Sr3Fe4O9 (Im-3, No. 204); r²SCAN+U; formation energy from the elements: -2.24 eV per atom
FeGa2AlN4 (P21); r2SCAN; formation energy from the elements: -0.72 eV per atom
Ag2MnCO2F6(021) surface (C2/m, No. 12); r2SCAN; γ_surf: 0.29 J m⁻²
YC (Pbam, No. 55); r²SCAN+rVV10 (remark: the magnetic order is undecided); net magnetic moment μ: 0.02 μB/atom
MnCo2CuInSi (Pmmn, No. 59); r2SCAN; volume per atom: 13.3 Å³ per atom
Ba3Zn3N4 (Pmmn); r2SCAN; net magnetic moment μ: 0.00 μB/atom
CuNiCoSnS4 (P-42_1m, No. 113); r²SCAN+rVV10; net magnetic moment μ: 0.00 μB/atom
Fe12V5O26(PO4) (C2, No. 5); r²SCAN+U; formation energy from the elements: -1.96 eV per atom
InGa5N4 (P3m1); r2SCAN; formation energy from the elements: -0.50 eV per atom
CdOI2 (C2/c, No. 15); r²SCAN+rVV10; theoretical density: 5.25 g/cm³; energy above the convex hull of competing phases: 50 meV/atom; cohesive energy: 2.41 eV per atom
AgNiPS4 (C2/m, No. 12); r²SCAN+rVV10; theoretical density: 4.03 g/cm³; energy above the convex hull of competing phases: 78 meV/atom; cohesive energy: 3.71 eV per atom
MgFeRu (Imma, No. 74); r2SCAN; maximum local magnetic moment: 2.95 μ_B; saturation magnetisation μ_0M_s: 0.00 T; Fermi-level spin polarization magnitude: 0.00 %; magnetic energy difference ΔE = E_other − EFM (lowest-energy other order): -53 meV per magnetic atom
Cu2CoSe3 (P321, No. 150); r²SCAN+rVV10; volume per atom: 17.4 Å³ per atom
RbAgSnBi2 (Pnma), no spin; r2SCAN; formation energy from the elements: -0.14 eV per atom
Sr2Bi2O7 (Imma, No. 74); r²SCAN+rVV10; modulus of elasticity in shear: 66 GPa; modulus of elasticity in tension: 167 GPa
CeMnFeB6 (Pbam, No. 55); r2SCAN; maximum local magnetic moment: 3.47 μ_B; saturation magnetisation μ_0M_s: 0.61 T; Fermi-level spin polarization magnitude: 11 %; magnetic energy difference ΔE = E_other − EFM (lowest-energy other order): 22 meV per magnetic atom
SbF3 (Ama2, No. 40); r²SCAN+rVV10; volume per atom: 15.5 Å³ per atom; vs experimental value: volume 16.76 Å³/atom (diffraction)
Nb3Mn2Pd (I4_1/amd, No. 141); r2SCAN; volume per atom: 16.3 Å³ per atom
MgSi(BO3)2 (R-3, No. 148); r2SCAN; formation energy from the elements: -2.78 eV per atom
Ba2Cu6Ga11 (R-3m); r2SCAN; formation energy from the elements: -0.16 eV per atom
Mg3MoN4 (P-1, No. 2); HSE06; computed electronic band gap: 2.05 eV
(NO2)Zr6(SO4)5F15 (P1); r2SCAN; theoretical density: 2.71 g/cm³; energy above the convex hull of competing phases: 84 meV/atom; cohesive energy: 5.20 eV per atom
Ca2NiAg (C2/m, No. 12); r2SCAN; formation energy from the elements: -0.21 eV per atom
Ga4Bi3Sb (P-43m, No. 215); r²SCAN+rVV10; modulus of elasticity in shear: 26 GPa; modulus of elasticity in tension: 67 GPa